[GLLB-SC] Sn2GeSi7 in Cm: me* = 0.27 m_e
[PET-OMat-S (machine-learned potential)] CdAs2O6 in P-31m: Voigt–Reuss–Hill shear modulus = 59.13 GPa, VRH Young's modulus = 153.6 GPa, c11 = 296.6 GPa, c12 = 125.8 GPa, c13 = 61.20 GPa, c33 = 150.8 GPa
[PBEsol] Li3Fe3Se4 in Cm, (001)-plane biaxial strain: -4.5% (remark: doubtful): longest Fe–neighbour distance in the first coordination sphere = 2.415 angstrom
[PW91] Cr4BiLiO8 in I-4m2, uniaxial strain ∥ [100]: +3.6% (remark: doubtful): hole effective mass (harmonic mean over directions) = 1.710 m_e
[WC] Li2CdZnF6 in R3, +2.4% uniaxial strain along [11-20], other dimensions held: theoretical E_gap = 3.99 eV
[PBEsol] Al6MoNb in Cmmm: B0 = 140 GPa
[PBEsol] VSiC2 in P3m1, +1.6% biaxial strain in the (0001) plane, other dimensions held: electronic DOS in a window of about ±0.2 eV centered on the Fermi energy = 0.416 states/eV per atom, avg. in-plane stress (+ = tension) = 7.612 GPa
[LDA] GaIn3Te2Se2 in P3m1, +1% axial strain along [1-100] at fixed cross-section: theoretical E_gap = 0.00 eV
[PBEsol] NiZrGe2 in Immm: electronic DOS in a window of about ±0.2 eV centered on the Fermi energy = 0.575 states/eV per atom, mean magnitude of the group velocity on the Fermi surface = 4.122 10⁵ m/s
[HSE06] Cd2AsI in R3m: theoretical minimum vertical band gap = 0.519 eV
[LDA] SnRu2Sr3O9 in P4/mmm, (110)-plane biaxial strain: +2%: theoretical E_gap = 0.00 eV
[PBEsol] GaTe, nanosheet, in-plane uniaxial ε = +4%, ⊥ shortest lattice translation: EA = 3.60 eV
[GW (G0W0 from PBE)] CdI2-type SnSe2, uniaxial strain ∥ [1-100]: +1%: theoretical minimum vertical band gap = 1.212 eV; vs experiment: unstrained SnSe2 (CdI2 type, P-3m1): smallest direct gap 1.62 eV (single crystal, 300 K, forbidden direct transitions, optical absorption edge)
[MACE-MPA-0 (machine-learned potential)] Al2GaInAsSb3 in Pm, uniaxial strain ∥ [010]: -1%: strain-induced change in total energy = 0.557 meV atom⁻¹, uniaxial stress σ (positive in tension) = -0.601 GPa
[PBEsol0] AlFeBi2O6 in R3, (0001)-plane biaxial strain: +3% (remark: not the ground state): theoretical E_gap = 3.75 eV
[PBEsol] In4PAs2Sb in Pm, (001)-plane biaxial strain: +1.5%: unit-cell parameter a = 7.641 angstrom, cell parameter along the b axis = 4.406 angstrom, lattice constant c = 7.491 angstrom, mass density = 5.334 g cm⁻³, average nearest-neighbour interatomic distance = 2.634 angstrom, shortest P–neighbor distance in the first coordination shell = 2.560 angstrom
[WC] InNiAg2Au in R3m: electronic DOS in a window of about ±0.2 eV centered on the Fermi energy = 0.448 states/eV per atom
[PET-MAD-S 1.6 (machine-learned potential)] S2MoO9 in P4/mmm (remark: without LO-TO splitting): highest-frequency Γ mode without LO–TO splitting = 839 cm⁻¹
[HSE06] ZnMnTe2 in Pmmm: maximum site-projected spin moment = 4.350 μ_B
[PET-OMat-S (machine-learned potential)] MgCd2ZnSe4 in I-4, -1.2% biaxial strain in the (001) plane: average volume per atom = 27.2 Å3/atom
[LDA] Pt7Li in Fm-3m: B0 = 272 GPa
[HSE03] ZnSiN2 in R3m: theoretical E_gap = 1.60 eV
[PBEsol] Au: c44 = 35.65 GPa, Poisson's ratio (Voigt–Reuss–Hill average) = 0.435, longitudinal wave velocity of the polycrystalline aggregate = 3.293 km/s, isotropic aggregate VS = 1.117 km/s, elastic Debye temperature θD = 147.2 K; vs experiment: C44 42.4 GPa (single crystal, 300 K), Poisson's ratio 0.44 (293 K), longitudinal speed of sound 3.24 km/s (approximate), transverse speed of sound 1.2 km/s (polycrystal, 295 K), Debye temperature 165 K (fcc)
[r²SCAN+D3(BJ)] SiO2 in P6222, -0.75% uniaxial strain along [1-100]: average volume per atom = 13.6 Å3/atom; vs experiment: unstrained SiO2 (P6222): volume 13.23 Å³/atom (diffraction)